Computed values

(101̄0) NaYTl₂Cl₆ surface (space group R3̄), thickness t = 8.7 Å / PBEsol / electron affinity 2.79 eV
(010) HgZnSe₂ surface (space group Cm), thickness t = 10.3 Å / SG4 / electron affinity 4.43 eV
InGa₂Te₃ (space group Cm), isolated sheet, number of layers: 2 / HLE16 (remark: doubtful) / electron affinity 4.68 eV
PbCdSn₂S₄ (space group Pm), isolated sheet, 1 layer thick / HSE06 (remark: doubtful) / electron affinity 2.69 eV
(112̄0) MgSnCoF₆ surface (space group P312), thickness t = 5.3 Å / r²SCAN / electron affinity 3.84 eV
(112̄0) KSrSb surface (space group P6₃/mmc), thickness t = 11.5 Å / rev-vdW-DF2 / electron affinity 2.96 eV
ZrSe2 (space group R-3m), sheet, 3 layers / vdW-DF-cx / electron affinity 5.28 eV [experiment: ZrSe2 (P-3m1): electron affinity 5.02 eV ((001) face, photoemission threshold minus known band gap)]
KHBr2 (space group I4/mcm), (100) surface, 14.5 Å film / HISS+SOC / electron affinity 1.76 eV
(100) barium cobaltate surface (space group Cmcm), thickness t = 11.4 Å / r2SCAN+rVV10 / electron affinity 4.44 eV
SrPO3F (space group P21/c), (001) surface, 10.3 Å film / vdW-DF3-opt1 / electron affinity 2.15 eV
In3Al2N2P3 (space group Imm2), (100) surface, 3.8 Å film / HSE12s / electron affinity 3.86 eV
Sr2ScO3Cl (space group P4/nmm), (100) surface, 10.2 Å film / HSE06 / electron affinity 1.39 eV